Hg2S2SeTe7Zn8 in C2
functional: Stillinger-Weber (force field)
atomic volume: 26.9 A^3/atom

STe2Zn3 in Imm2
functional: r2SCAN
atomic volume: 25.3 A^3/atom

C4Ge2Pb2Si3Sn in P1
functional: PBEsol
atomic volume: 17.1 A^3/atom

Na2O3Pt in C2/m
functional: HSE06
atomic volume: 11.2 A^3/atom
expt.: Na2O3Pt (C2/c): volume 11.23 Å³/atom (diffraction)

Co5Cr3 in Cmmm
functional: PBEsol
atomic volume: 10.3 A^3/atom

ZrNbBi in Fmmm
functional: r2SCAN
atomic volume: 22.5 A^3/atom

Hf2Zr2PtAu3 in I4mm
functional: r²SCAN+SOC
atomic volume: 19.3 A^3/atom

Be4Hg2Se3Te5Zn2 in Cm
functional: MACE-MPA-0+D3(BJ) (machine-learned potential)
atomic volume: 24.4 A^3/atom

As5In6P in R3
functional: GFN1-xTB (tight binding)
atomic volume: 27.8 A^3/atom

Co2Cu3RhSi6Zr3 in F222
functional: r2SCAN
atomic volume: 14.1 A^3/atom

As5Cu8La4P in C2
functional: r2SCAN
remark: doubtful: the cells may differ in a second way, such as a distortion that only some of them made, so their differences needn't come from the stated change
atomic volume: 19.4 A^3/atom

Ru2Si4Ti3V in Amm2
functional: PBEsol
atomic volume: 14.1 A^3/atom

BaGe2 (barium digermanide) in P6/mmm
functional: PBEsol
atomic volume: 27.2 A^3/atom
expt.: BaGe2 (I41/amd): volume 27.76 Å³/atom (diffraction)

C49 hafnium digermanide
functional: PBEsol
atomic volume: 17.4 A^3/atom
expt.: volume 18.03 Å³/atom (diffraction)

Co2Cr2Nb3V in I4mm
functional: PBEsol
atomic volume: 13.5 A^3/atom

Mo3Nb2Ta in Amm2
functional: r2SCAN
atomic volume: 16.7 A^3/atom